Computed values

* TaZn2 intermetallic in P6_3/mmc, Zn-site Ga (6-fold site), Ga doping level: 12.5%: r²SCAN lattice parameter a 4.997 Å, c 8.103 Å, mean distance between the dopant and its 6 nearest neighbours 2.537 Å, ΔV_atom/V_atom 0.375 %
* W3MoS6Se2 in Imm2, Cl substituting for Se, 1 in 4: r2SCAN+D3(BJ) lattice parameter a 3.189 Å, unit cell dimension b 25.09 Å, c 5.513 Å, mean distance between the dopant and its 3 nearest neighbours 2.513 Å, ΔV_atom/V_atom -1.380 %
* Ga4Al2N3P3 in R3: r²SCAN lattice parameter a 6.031 Å, c 17.45 Å, crystallographic density Dx 4.240 g/cm3, mean nearest-neighbour distance 2.065 Å, average distance from P to its 4 nearest neighbors 2.272 Å
* plumboselite (Pb3SeO5) in Cmc2_1: r2SCAN+rVV10 lattice parameter a 10.52 Å, unit cell dimension b 10.64 Å, c 5.728 Å [experiment: a = 10.538, b = 10.745, c = 5.758 Å (diffraction, on the paper's own axes)]
* KTl intermetallic in Cmce: r²SCAN lattice parameter a 15.59 Å, unit cell dimension b 15.29 Å, c 8.043 Å
* CaAg2SiS4 in I222: r²SCAN lattice parameter a 6.802 Å, unit cell dimension b 7.119 Å, c 7.010 Å, crystallographic density Dx 4.032 g/cm3, mean nearest-neighbour distance 2.324 Å, average distance from Ag to its 2 nearest neighbors 2.516 Å
* Ca2MgCu3Sn4 intermetallic in C222, Ca-site Li, 1 out of 6: r²SCAN lattice parameter a 6.173 Å, unit cell dimension b 6.176 Å, c 11.56 Å, mean distance between the dopant and its 16 nearest neighbours 3.479 Å, ΔV_atom/V_atom -0.406 %
* barium hafnium phosphide (BaHfP2) in C2/m: r²SCAN lattice parameter a 6.866 Å, unit cell dimension b 3.965 Å, c 7.575 Å, crystallographic density Dx 6.383 g/cm3, mean nearest-neighbour distance 2.809 Å, average distance from Hf to its 6 nearest neighbors 2.686 Å
* MnGa4 intermetallic in R-3m: PBEsol lattice parameter a 7.804 Å, c 4.775 Å
* Cs2AgFeCl6 in Fm-3m: HSE06 (remark: not the ground state) lattice parameter a 10.38 Å, crystallographic density Dx 3.814 g/cm3, mean nearest-neighbour distance 2.698 Å, shortest interatomic distance 2.406 Å [experiment: a = 10.27 Å (295 K, powder X-ray diffraction)]
* Sc4SiS3 in I4/mmm, S-site P (site 1 of 2), 1 out of 12: r²SCAN lattice parameter a 5.285 Å, c 10.59 Å, mean distance between the dopant and its 6 nearest neighbours 2.623 Å, ΔV_atom/V_atom 0.385 %
* D03 Fe3Ga, Fe-site Ge (next to 8 Fe), Ge doping level: 16.7%: PBEsol lattice parameter a 5.641 Å, mean distance between the dopant and its 8 nearest neighbours 2.444 Å, ΔV_atom/V_atom -1.288 %